NaAlH4 (I41/a), temperature: 300 by Boltzmann equation in PET-OMat, on a structure that the potential relaxed and DFT didn't → off-diagonal fraction κ_OD/κ_L at 300 K (phonon Boltzmann transport, MLFF) 17.00 %, proportion of heat-carrying phonon scattering due to 4-phonon interactions at 300 K (Peierls-Boltzmann equation, machine-learning force field) 18.0 %, Λ_50 at 300 K (phonon BTE, MLIP) 4.4 nm, 300 K lattice thermal conductivity (LTC) along a from the Peierls–Boltzmann equation using a machine-learned potential 2.30 W m-1 K-1, BTE-calculated LTC along the b axis at 300 K using a machine-learning force field (MLFF) 2.30 W m-1 K-1, MLIP-based BTE lattice thermal conductivity along c at 300 K 1.77 W m-1 K-1
ordered CdTe0.8S0.2 (No. 160), temperature: 300 by Boltzmann equation in PET-MAD, on a structure that the potential relaxed and DFT didn't → off-diagonal fraction κ_OD/κ_L at 300 K (phonon Boltzmann transport, MLFF) 5.00 %, proportion of heat-carrying phonon scattering due to 4-phonon interactions at 300 K (Peierls-Boltzmann equation, machine-learning force field) 30.0 %, Λ_50 at 300 K (phonon BTE, MLIP) 100.5 nm, 300 K lattice thermal conductivity (LTC) along a from the Peierls–Boltzmann equation using a machine-learned potential 2.72 W m-1 K-1, BTE-calculated LTC along the b axis at 300 K using a machine-learning force field (MLFF) 2.72 W m-1 K-1, MLIP-based BTE lattice thermal conductivity along c at 300 K 3.07 W m-1 K-1
Ag2InAlSe4 (No. 82), temperature: 300 by Boltzmann equation in PET-MAD, on a structure that the potential relaxed and DFT didn't → off-diagonal fraction κ_OD/κ_L at 300 K (phonon Boltzmann transport, MLFF) 10.63 %, proportion of heat-carrying phonon scattering due to 4-phonon interactions at 300 K (Peierls-Boltzmann equation, machine-learning force field) 31.1 %, Λ_50 at 300 K (phonon BTE, MLIP) 27.9 nm, 300 K lattice thermal conductivity (LTC) along a from the Peierls–Boltzmann equation using a machine-learned potential 0.96 W m-1 K-1, BTE-calculated LTC along the b axis at 300 K using a machine-learning force field (MLFF) 0.96 W m-1 K-1, MLIP-based BTE lattice thermal conductivity along c at 300 K 0.84 W m-1 K-1
defect chalcopyrite ZnGa2Te4, temperature: 300 by Boltzmann equation in PET-MAD, on a structure that the potential relaxed and DFT didn't → off-diagonal fraction κ_OD/κ_L at 300 K (phonon Boltzmann transport, MLFF) 0.68 %, proportion of heat-carrying phonon scattering due to 4-phonon interactions at 300 K (Peierls-Boltzmann equation, machine-learning force field) 7.5 %, Λ_50 at 300 K (phonon BTE, MLIP) 100.1 nm, 300 K lattice thermal conductivity (LTC) along a from the Peierls–Boltzmann equation using a machine-learned potential 5.77 W m-1 K-1, BTE-calculated LTC along the b axis at 300 K using a machine-learning force field (MLFF) 5.77 W m-1 K-1, MLIP-based BTE lattice thermal conductivity along c at 300 K 6.82 W m-1 K-1
ZnO (No. 186), temperature: 300, grain: 20 by Boltzmann equation in PET-MAD, on a structure that the potential relaxed and DFT didn't → off-diagonal fraction κ_OD/κ_L at 300 K (phonon Boltzmann transport, MLFF) 0.00 %, proportion of heat-carrying phonon scattering due to 4-phonon interactions at 300 K (Peierls-Boltzmann equation, machine-learning force field) 15.0 %, Λ_50 at 300 K (phonon BTE, MLIP) 127.1 nm, 300 K lattice thermal conductivity (LTC) along a from the Peierls–Boltzmann equation using a machine-learned potential 49.41 W m-1 K-1, BTE-calculated LTC along the b axis at 300 K using a machine-learning force field (MLFF) 49.41 W m-1 K-1, MLIP-based BTE lattice thermal conductivity along c at 300 K 62.43 W m-1 K-1; vs experimental value: ZnO (wurtzite, P63mc): thermal conductivity 60 W/(m K) (in the basal plane), thermal conductivity 69 W/(m K) (along c)
MgS (No. 186), temperature: 300 by Boltzmann equation in PET-MAD, on a structure that the potential relaxed and DFT didn't → off-diagonal fraction κ_OD/κ_L at 300 K (phonon Boltzmann transport, MLFF) 0.22 %, proportion of heat-carrying phonon scattering due to 4-phonon interactions at 300 K (Peierls-Boltzmann equation, machine-learning force field) 13.6 %, Λ_50 at 300 K (phonon BTE, MLIP) 69.3 nm, 300 K lattice thermal conductivity (LTC) along a from the Peierls–Boltzmann equation using a machine-learned potential 40.97 W m-1 K-1, BTE-calculated LTC along the b axis at 300 K using a machine-learning force field (MLFF) 40.97 W m-1 K-1, MLIP-based BTE lattice thermal conductivity along c at 300 K 43.28 W m-1 K-1
BaMg2Si2O7 (C2/c), temperature: 300 by Boltzmann equation in PET-MAD, on a structure that the potential relaxed and DFT didn't → off-diagonal fraction κ_OD/κ_L at 300 K (phonon Boltzmann transport, MLFF) 34.58 %, proportion of heat-carrying phonon scattering due to 4-phonon interactions at 300 K (Peierls-Boltzmann equation, machine-learning force field) 7.3 %, Λ_50 at 300 K (phonon BTE, MLIP) 23.3 nm, 300 K lattice thermal conductivity (LTC) along a from the Peierls–Boltzmann equation using a machine-learned potential 1.52 W m-1 K-1, BTE-calculated LTC along the b axis at 300 K using a machine-learning force field (MLFF) 2.07 W m-1 K-1, MLIP-based BTE lattice thermal conductivity along c at 300 K 2.17 W m-1 K-1
Li3Ni2SbO6 (No. 12), temperature: 300 by Boltzmann equation in PET-OMat, on a structure that the potential relaxed and DFT didn't → off-diagonal fraction κ_OD/κ_L at 300 K (phonon Boltzmann transport, MLFF) 16.52 %, proportion of heat-carrying phonon scattering due to 4-phonon interactions at 300 K (Peierls-Boltzmann equation, machine-learning force field) 22.5 %, Λ_50 at 300 K (phonon BTE, MLIP) 13.8 nm, 300 K lattice thermal conductivity (LTC) along a from the Peierls–Boltzmann equation using a machine-learned potential 4.25 W m-1 K-1, BTE-calculated LTC along the b axis at 300 K using a machine-learning force field (MLFF) 4.21 W m-1 K-1, MLIP-based BTE lattice thermal conductivity along c at 300 K 2.35 W m-1 K-1
LuMoO4 (No. 2), temperature: 300 by Boltzmann equation in PET-MAD, on a structure that the potential relaxed and DFT didn't → off-diagonal fraction κ_OD/κ_L at 300 K (phonon Boltzmann transport, MLFF) 2.94 %, proportion of heat-carrying phonon scattering due to 4-phonon interactions at 300 K (Peierls-Boltzmann equation, machine-learning force field) 3.4 %, Λ_50 at 300 K (phonon BTE, MLIP) 39.1 nm, 300 K lattice thermal conductivity (LTC) along a from the Peierls–Boltzmann equation using a machine-learned potential 7.55 W m-1 K-1, BTE-calculated LTC along the b axis at 300 K using a machine-learning force field (MLFF) 7.87 W m-1 K-1, MLIP-based BTE lattice thermal conductivity along c at 300 K 5.59 W m-1 K-1
Li2Zn2W2O9 (P-3c1), temperature: 300 by Boltzmann equation in PET-MAD, on a structure that the potential relaxed and DFT didn't → off-diagonal fraction κ_OD/κ_L at 300 K (phonon Boltzmann transport, MLFF) 27.81 %, proportion of heat-carrying phonon scattering due to 4-phonon interactions at 300 K (Peierls-Boltzmann equation, machine-learning force field) 12.3 %, Λ_50 at 300 K (phonon BTE, MLIP) 6.5 nm, 300 K lattice thermal conductivity (LTC) along a from the Peierls–Boltzmann equation using a machine-learned potential 1.64 W m-1 K-1, BTE-calculated LTC along the b axis at 300 K using a machine-learning force field (MLFF) 1.64 W m-1 K-1, MLIP-based BTE lattice thermal conductivity along c at 300 K 1.54 W m-1 K-1
AuTaO4 (No. 2), temperature: 300, grain: 20 by Boltzmann equation in PET-OMat, on a structure that the potential relaxed and DFT didn't → off-diagonal fraction κ_OD/κ_L at 300 K (phonon Boltzmann transport, MLFF) 1.04 %, proportion of heat-carrying phonon scattering due to 4-phonon interactions at 300 K (Peierls-Boltzmann equation, machine-learning force field) 4.1 %, Λ_50 at 300 K (phonon BTE, MLIP) 91.9 nm, 300 K lattice thermal conductivity (LTC) along a from the Peierls–Boltzmann equation using a machine-learned potential 10.46 W m-1 K-1, BTE-calculated LTC along the b axis at 300 K using a machine-learning force field (MLFF) 14.07 W m-1 K-1, MLIP-based BTE lattice thermal conductivity along c at 300 K 10.35 W m-1 K-1
MgCd3Te4 (I-42m), temperature: 300 by Boltzmann equation in PET-MAD, on a structure that the potential relaxed and DFT didn't → off-diagonal fraction κ_OD/κ_L at 300 K (phonon Boltzmann transport, MLFF) 1.87 %, proportion of heat-carrying phonon scattering due to 4-phonon interactions at 300 K (Peierls-Boltzmann equation, machine-learning force field) 25.4 %, Λ_50 at 300 K (phonon BTE, MLIP) 180.8 nm, 300 K lattice thermal conductivity (LTC) along a from the Peierls–Boltzmann equation using a machine-learned potential 4.61 W m-1 K-1, BTE-calculated LTC along the b axis at 300 K using a machine-learning force field (MLFF) 4.61 W m-1 K-1, MLIP-based BTE lattice thermal conductivity along c at 300 K 4.41 W m-1 K-1
SrSiO3 (No. 15), temperature: 300 by Boltzmann equation in PET-MAD, on a structure that the potential relaxed and DFT didn't → off-diagonal fraction κ_OD/κ_L at 300 K (phonon Boltzmann transport, MLFF) 13.21 %, proportion of heat-carrying phonon scattering due to 4-phonon interactions at 300 K (Peierls-Boltzmann equation, machine-learning force field) 7.1 %, Λ_50 at 300 K (phonon BTE, MLIP) 20.3 nm, 300 K lattice thermal conductivity (LTC) along a from the Peierls–Boltzmann equation using a machine-learned potential 2.42 W m-1 K-1, BTE-calculated LTC along the b axis at 300 K using a machine-learning force field (MLFF) 2.39 W m-1 K-1, MLIP-based BTE lattice thermal conductivity along c at 300 K 2.72 W m-1 K-1
Ag2O3 (No. 43), temperature: 300 by Boltzmann equation in PET-MAD, on a structure that the potential relaxed and DFT didn't → off-diagonal fraction κ_OD/κ_L at 300 K (phonon Boltzmann transport, MLFF) 2.43 %, proportion of heat-carrying phonon scattering due to 4-phonon interactions at 300 K (Peierls-Boltzmann equation, machine-learning force field) 7.3 %, Λ_50 at 300 K (phonon BTE, MLIP) 63.7 nm, 300 K lattice thermal conductivity (LTC) along a from the Peierls–Boltzmann equation using a machine-learned potential 23.28 W m-1 K-1, BTE-calculated LTC along the b axis at 300 K using a machine-learning force field (MLFF) 19.64 W m-1 K-1, MLIP-based BTE lattice thermal conductivity along c at 300 K 12.71 W m-1 K-1
Cu4ZrTe4 (P-43m), temperature: 300 by Boltzmann equation in PET-MAD, on a structure that the potential relaxed and DFT didn't → off-diagonal fraction κ_OD/κ_L at 300 K (phonon Boltzmann transport, MLFF) 3.00 %, proportion of heat-carrying phonon scattering due to 4-phonon interactions at 300 K (Peierls-Boltzmann equation, machine-learning force field) 16.0 %, Λ_50 at 300 K (phonon BTE, MLIP) 92.6 nm, 300 K lattice thermal conductivity (LTC) along a from the Peierls–Boltzmann equation using a machine-learned potential 3.72 W m-1 K-1, BTE-calculated LTC along the b axis at 300 K using a machine-learning force field (MLFF) 3.72 W m-1 K-1, MLIP-based BTE lattice thermal conductivity along c at 300 K 3.72 W m-1 K-1
langasite-type Ca3Ga2Ge4O14, temperature: 300 by Boltzmann equation in PET-MAD, on a structure that the potential relaxed and DFT didn't → off-diagonal fraction κ_OD/κ_L at 300 K (phonon Boltzmann transport, MLFF) 47.79 %, proportion of heat-carrying phonon scattering due to 4-phonon interactions at 300 K (Peierls-Boltzmann equation, machine-learning force field) 10.2 %, Λ_50 at 300 K (phonon BTE, MLIP) 1.9 nm, 300 K lattice thermal conductivity (LTC) along a from the Peierls–Boltzmann equation using a machine-learned potential 1.11 W m-1 K-1, BTE-calculated LTC along the b axis at 300 K using a machine-learning force field (MLFF) 1.11 W m-1 K-1, MLIP-based BTE lattice thermal conductivity along c at 300 K 1.75 W m-1 K-1
α-Zn3(PO4)2, temperature: 300 by Boltzmann equation in PET-OMat, on a structure that the potential relaxed and DFT didn't → off-diagonal fraction κ_OD/κ_L at 300 K (phonon Boltzmann transport, MLFF) 10.33 %, proportion of heat-carrying phonon scattering due to 4-phonon interactions at 300 K (Peierls-Boltzmann equation, machine-learning force field) 19.5 %, Λ_50 at 300 K (phonon BTE, MLIP) 24.8 nm, 300 K lattice thermal conductivity (LTC) along a from the Peierls–Boltzmann equation using a machine-learned potential 2.64 W m-1 K-1, BTE-calculated LTC along the b axis at 300 K using a machine-learning force field (MLFF) 2.75 W m-1 K-1, MLIP-based BTE lattice thermal conductivity along c at 300 K 2.33 W m-1 K-1
Ca2Sn3O8 (No. 12), temperature: 300 by Boltzmann equation in PET-MAD, on a structure that the potential relaxed and DFT didn't → off-diagonal fraction κ_OD/κ_L at 300 K (phonon Boltzmann transport, MLFF) 2.79 %, proportion of heat-carrying phonon scattering due to 4-phonon interactions at 300 K (Peierls-Boltzmann equation, machine-learning force field) 2.7 %, Λ_50 at 300 K (phonon BTE, MLIP) 65.9 nm, 300 K lattice thermal conductivity (LTC) along a from the Peierls–Boltzmann equation using a machine-learned potential 7.06 W m-1 K-1, BTE-calculated LTC along the b axis at 300 K using a machine-learning force field (MLFF) 11.61 W m-1 K-1, MLIP-based BTE lattice thermal conductivity along c at 300 K 11.60 W m-1 K-1
Cr2SiO4 (No. 70), temperature: 300 by Boltzmann equation in PET-OMat, on a structure that the potential relaxed and DFT didn't → off-diagonal fraction κ_OD/κ_L at 300 K (phonon Boltzmann transport, MLFF) 9.84 %, proportion of heat-carrying phonon scattering due to 4-phonon interactions at 300 K (Peierls-Boltzmann equation, machine-learning force field) 16.5 %, Λ_50 at 300 K (phonon BTE, MLIP) 13.5 nm, 300 K lattice thermal conductivity (LTC) along a from the Peierls–Boltzmann equation using a machine-learned potential 5.19 W m-1 K-1, BTE-calculated LTC along the b axis at 300 K using a machine-learning force field (MLFF) 2.90 W m-1 K-1, MLIP-based BTE lattice thermal conductivity along c at 300 K 8.59 W m-1 K-1
K2TiGeO5 (No. 129), temperature: 300 by Boltzmann equation in PET-MAD, on a structure that the potential relaxed and DFT didn't → off-diagonal fraction κ_OD/κ_L at 300 K (phonon Boltzmann transport, MLFF) 17.06 %, proportion of heat-carrying phonon scattering due to 4-phonon interactions at 300 K (Peierls-Boltzmann equation, machine-learning force field) 12.7 %, Λ_50 at 300 K (phonon BTE, MLIP) 6.0 nm, 300 K lattice thermal conductivity (LTC) along a from the Peierls–Boltzmann equation using a machine-learned potential 3.11 W m-1 K-1, BTE-calculated LTC along the b axis at 300 K using a machine-learning force field (MLFF) 3.11 W m-1 K-1, MLIP-based BTE lattice thermal conductivity along c at 300 K 2.15 W m-1 K-1
AlGeTe3 (No. 162), temperature: 300 by Boltzmann equation in PET-OMAD, on a structure that the potential relaxed and DFT didn't → off-diagonal fraction κ_OD/κ_L at 300 K (phonon Boltzmann transport, MLFF) 4.63 %, proportion of heat-carrying phonon scattering due to 4-phonon interactions at 300 K (Peierls-Boltzmann equation, machine-learning force field) 7.1 %, Λ_50 at 300 K (phonon BTE, MLIP) 39.1 nm, 300 K lattice thermal conductivity (LTC) along a from the Peierls–Boltzmann equation using a machine-learned potential 3.83 W m-1 K-1, BTE-calculated LTC along the b axis at 300 K using a machine-learning force field (MLFF) 3.83 W m-1 K-1, MLIP-based BTE lattice thermal conductivity along c at 300 K 0.48 W m-1 K-1
In3AsTe3 (Cm), temperature: 300 by Boltzmann equation in PET-MAD, on a structure that the potential relaxed and DFT didn't → off-diagonal fraction κ_OD/κ_L at 300 K (phonon Boltzmann transport, MLFF) 1.49 %, proportion of heat-carrying phonon scattering due to 4-phonon interactions at 300 K (Peierls-Boltzmann equation, machine-learning force field) 15.9 %, Λ_50 at 300 K (phonon BTE, MLIP) 32.3 nm, 300 K lattice thermal conductivity (LTC) along a from the Peierls–Boltzmann equation using a machine-learned potential 2.37 W m-1 K-1, BTE-calculated LTC along the b axis at 300 K using a machine-learning force field (MLFF) 3.54 W m-1 K-1, MLIP-based BTE lattice thermal conductivity along c at 300 K 2.20 W m-1 K-1
HgTe (No. 216), temperature: 300 by Boltzmann equation in PET-MAD, on a structure that the potential relaxed and DFT didn't → off-diagonal fraction κ_OD/κ_L at 300 K (phonon Boltzmann transport, MLFF) 5.83 %, proportion of heat-carrying phonon scattering due to 4-phonon interactions at 300 K (Peierls-Boltzmann equation, machine-learning force field) 67.2 %, Λ_50 at 300 K (phonon BTE, MLIP) 98.7 nm, 300 K lattice thermal conductivity (LTC) along a from the Peierls–Boltzmann equation using a machine-learned potential 1.40 W m-1 K-1, BTE-calculated LTC along the b axis at 300 K using a machine-learning force field (MLFF) 1.40 W m-1 K-1, MLIP-based BTE lattice thermal conductivity along c at 300 K 1.40 W m-1 K-1; vs experimental value: thermal conductivity 2.5 W/(m K) (300 K), thermal conductivity 2 W/(m K) (298 K, undoped)
ZnS (No. 216), temperature: 300, grain: 20 by Boltzmann equation in PET-MAD, on a structure that the potential relaxed and DFT didn't → off-diagonal fraction κ_OD/κ_L at 300 K (phonon Boltzmann transport, MLFF) 1.17 %, proportion of heat-carrying phonon scattering due to 4-phonon interactions at 300 K (Peierls-Boltzmann equation, machine-learning force field) 21.8 %, Λ_50 at 300 K (phonon BTE, MLIP) 434.6 nm, 300 K lattice thermal conductivity (LTC) along a from the Peierls–Boltzmann equation using a machine-learned potential 45.56 W m-1 K-1, BTE-calculated LTC along the b axis at 300 K using a machine-learning force field (MLFF) 45.56 W m-1 K-1, MLIP-based BTE lattice thermal conductivity along c at 300 K 45.56 W m-1 K-1; vs experimental value: thermal conductivity 27 W/(m K) (300 K), thermal conductivity 27 W/(m K) (cubic, single crystal, undoped)
Sc2O2Se (P-3m1), temperature: 300 by Boltzmann equation in PET-MAD, on a structure that the potential relaxed and DFT didn't → off-diagonal fraction κ_OD/κ_L at 300 K (phonon Boltzmann transport, MLFF) 1.35 %, proportion of heat-carrying phonon scattering due to 4-phonon interactions at 300 K (Peierls-Boltzmann equation, machine-learning force field) 5.5 %, Λ_50 at 300 K (phonon BTE, MLIP) 24.2 nm, 300 K lattice thermal conductivity (LTC) along a from the Peierls–Boltzmann equation using a machine-learned potential 11.70 W m-1 K-1, BTE-calculated LTC along the b axis at 300 K using a machine-learning force field (MLFF) 11.70 W m-1 K-1, MLIP-based BTE lattice thermal conductivity along c at 300 K 9.68 W m-1 K-1
layered LiNbO2, temperature: 300 by Boltzmann equation in PET-MAD, on a structure that the potential relaxed and DFT didn't → off-diagonal fraction κ_OD/κ_L at 300 K (phonon Boltzmann transport, MLFF) 1.28 %, proportion of heat-carrying phonon scattering due to 4-phonon interactions at 300 K (Peierls-Boltzmann equation, machine-learning force field) 11.4 %, Λ_50 at 300 K (phonon BTE, MLIP) 16.8 nm, 300 K lattice thermal conductivity (LTC) along a from the Peierls–Boltzmann equation using a machine-learned potential 17.64 W m-1 K-1, BTE-calculated LTC along the b axis at 300 K using a machine-learning force field (MLFF) 17.64 W m-1 K-1, MLIP-based BTE lattice thermal conductivity along c at 300 K 5.07 W m-1 K-1
MoO2 (Pnma), temperature: 300 by Boltzmann equation in PET-MAD, on a structure that the potential relaxed and DFT didn't → off-diagonal fraction κ_OD/κ_L at 300 K (phonon Boltzmann transport, MLFF) 3.19 %, proportion of heat-carrying phonon scattering due to 4-phonon interactions at 300 K (Peierls-Boltzmann equation, machine-learning force field) 3.5 %, Λ_50 at 300 K (phonon BTE, MLIP) 60.2 nm, 300 K lattice thermal conductivity (LTC) along a from the Peierls–Boltzmann equation using a machine-learned potential 12.94 W m-1 K-1, BTE-calculated LTC along the b axis at 300 K using a machine-learning force field (MLFF) 10.88 W m-1 K-1, MLIP-based BTE lattice thermal conductivity along c at 300 K 9.55 W m-1 K-1
Cd4BeS5 (No. 82), temperature: 300 by Boltzmann equation in PET-MAD, on a structure that the potential relaxed and DFT didn't → off-diagonal fraction κ_OD/κ_L at 300 K (phonon Boltzmann transport, MLFF) 1.92 %, proportion of heat-carrying phonon scattering due to 4-phonon interactions at 300 K (Peierls-Boltzmann equation, machine-learning force field) 14.3 %, Λ_50 at 300 K (phonon BTE, MLIP) 184.0 nm, 300 K lattice thermal conductivity (LTC) along a from the Peierls–Boltzmann equation using a machine-learned potential 5.84 W m-1 K-1, BTE-calculated LTC along the b axis at 300 K using a machine-learning force field (MLFF) 5.84 W m-1 K-1, MLIP-based BTE lattice thermal conductivity along c at 300 K 5.55 W m-1 K-1
Ag2CdSiTe4 (No. 121), temperature: 300 by Boltzmann equation in PET-MAD, on a structure that the potential relaxed and DFT didn't → off-diagonal fraction κ_OD/κ_L at 300 K (phonon Boltzmann transport, MLFF) 6.15 %, proportion of heat-carrying phonon scattering due to 4-phonon interactions at 300 K (Peierls-Boltzmann equation, machine-learning force field) 20.5 %, Λ_50 at 300 K (phonon BTE, MLIP) 70.4 nm, 300 K lattice thermal conductivity (LTC) along a from the Peierls–Boltzmann equation using a machine-learned potential 1.37 W m-1 K-1, BTE-calculated LTC along the b axis at 300 K using a machine-learning force field (MLFF) 1.37 W m-1 K-1, MLIP-based BTE lattice thermal conductivity along c at 300 K 1.33 W m-1 K-1
ordered Hg0.2Cd0.8S (No. 160), temperature: 300 by Boltzmann equation in PET-MAD, on a structure that the potential relaxed and DFT didn't → off-diagonal fraction κ_OD/κ_L at 300 K (phonon Boltzmann transport, MLFF) 5.78 %, proportion of heat-carrying phonon scattering due to 4-phonon interactions at 300 K (Peierls-Boltzmann equation, machine-learning force field) 27.9 %, Λ_50 at 300 K (phonon BTE, MLIP) 18.6 nm, 300 K lattice thermal conductivity (LTC) along a from the Peierls–Boltzmann equation using a machine-learned potential 2.97 W m-1 K-1, BTE-calculated LTC along the b axis at 300 K using a machine-learning force field (MLFF) 2.97 W m-1 K-1, MLIP-based BTE lattice thermal conductivity along c at 300 K 1.39 W m-1 K-1
NaLi3Sn3O8 (No. 166), temperature: 300 by Boltzmann equation in PET-MAD, on a structure that the potential relaxed and DFT didn't → off-diagonal fraction κ_OD/κ_L at 300 K (phonon Boltzmann transport, MLFF) 19.32 %, proportion of heat-carrying phonon scattering due to 4-phonon interactions at 300 K (Peierls-Boltzmann equation, machine-learning force field) 11.0 %, Λ_50 at 300 K (phonon BTE, MLIP) 9.8 nm, 300 K lattice thermal conductivity (LTC) along a from the Peierls–Boltzmann equation using a machine-learned potential 2.82 W m-1 K-1, BTE-calculated LTC along the b axis at 300 K using a machine-learning force field (MLFF) 2.82 W m-1 K-1, MLIP-based BTE lattice thermal conductivity along c at 300 K 2.20 W m-1 K-1
MgMnTe2 (I-42d), temperature: 300 by Boltzmann equation in PET-OMat, on a structure that the potential relaxed and DFT didn't → off-diagonal fraction κ_OD/κ_L at 300 K (phonon Boltzmann transport, MLFF) 1.34 %, proportion of heat-carrying phonon scattering due to 4-phonon interactions at 300 K (Peierls-Boltzmann equation, machine-learning force field) 26.7 %, Λ_50 at 300 K (phonon BTE, MLIP) 296.5 nm, 300 K lattice thermal conductivity (LTC) along a from the Peierls–Boltzmann equation using a machine-learned potential 10.43 W m-1 K-1, BTE-calculated LTC along the b axis at 300 K using a machine-learning force field (MLFF) 10.43 W m-1 K-1, MLIP-based BTE lattice thermal conductivity along c at 300 K 10.52 W m-1 K-1